Computed values

NbWSi (space group Fmmm) by PET-OMat-S (machine-learned potential) -> volume 16 Å³/atom
TiTaIn2 (space group P4/mmm) by DFT-HSE06 -> volume 19 Å³/atom
ZnHgS2 (space group I-42d) by Stillinger-Weber (force field) -> volume 22 Å³/atom
Mg2ScSn (space group P4/mmm), at a pressure of 6 GPa by HISS -> volume 20 Å³/atom
changchengite (IrBiS) by SCAN -> volume 19 Å³/atom
WRuIrCo (space group Pmmm) by AM05 -> volume 13 Å³/atom
ordered LiTlS0.5Te1.5 (space group C2), +1% equibiaxial strain in (001) by rev-vdW-DF2 -> volume 32 Å³/atom
ordered BeTe0.75Se0.25 (space group Amm2), +1% equibiaxial strain in (010) by GFN1-xTB (tight binding) -> volume 22 Å³/atom
La2ZnCu (space group Amm2) by SG4 -> volume 24 Å³/atom
Ge (space group P43212), +1.5% biaxial strain in the (001) plane by LAK -> volume 23 Å³/atom; vs experiment: unstrained Ge (P43212): volume 20.45 Å³/atom (diffraction)
Sc4In2C (space group I4/mmm) by DFT-PBEsol -> volume 21 Å³/atom
SrMg2P2 (space group I4/mmm) by DFT-PBEsol -> volume 22 Å³/atom
Al3P2Bi (space group P-4m2) by PET-MAD-S 1.6 (machine-learned potential) -> volume 24 Å³/atom
MgCuP (space group P4/nmm) by TM -> volume 15 Å³/atom
Pb3Si2C3 (space group Fmm2) by PET-OMat-S (machine-learned potential) -> volume 20 Å³/atom
AgZn4Al2 (space group C2/m) by DFT-PBEsol -> volume 16 Å³/atom
Cu5InTe (space group P4/mmm) by DFT-r2SCAN -> volume 16 Å³/atom
HfBr4 (space group P2/c) by DFT (LDA) -> volume 28 Å³/atom
monoclinic SiAs, at a pressure of 1.5 GPa by r2SCAN+D3(BJ)+SOC -> volume 22 Å³/atom
AgNCO (space group P21/m), uniaxial strain ∥ [100]: -4.5% by DFT (LDA) (remark: doubtful: it relaxed to a cell whose proportions differ from the given one's by over 8%) -> volume 13 Å³/atom; vs experiment: unstrained AgNCO (P21/m): volume 14.89 Å³/atom (diffraction)
NiCu3 (space group Pm-3m) by MACE-MPA-0 (machine-learned potential) -> volume 12 Å³/atom
NiAu3 (space group P4/mmm) by DFT-HSE06 -> volume 16 Å³/atom
WZr3C4 (space group Amm2) by r2SCAN+SOC -> volume 15 Å³/atom
SrLa3Zn2 (space group P4/mmm) by DFT-PBEsol -> volume 31 Å³/atom
BaPtAl3 (space group I4mm) by DFT-HSE06 -> volume 22 Å³/atom
CaLaPd2As2 (space group P-3m1) by DFT-r2SCAN -> volume 22 Å³/atom
AgAlSSe (space group I212121) by DFT-r2SCAN -> volume 23 Å³/atom
BiInSb2S6 (space group Cm), at a pressure of 4 GPa by vdW-DF3-opt1 -> volume 22 Å³/atom
TaGeP (space group P4/nmm) by DFT-PBEsol -> volume 16 Å³/atom
K2Mg2Si2O7 (space group P-31m) by DFT-PBEsol -> volume 11 Å³/atom
ordered BaI0.5Br1.5 (space group P-4m2) by DFT-PBEsol -> volume 39 Å³/atom
HfPtGe (space group P63mc) by DFT-PBEsol -> volume 17 Å³/atom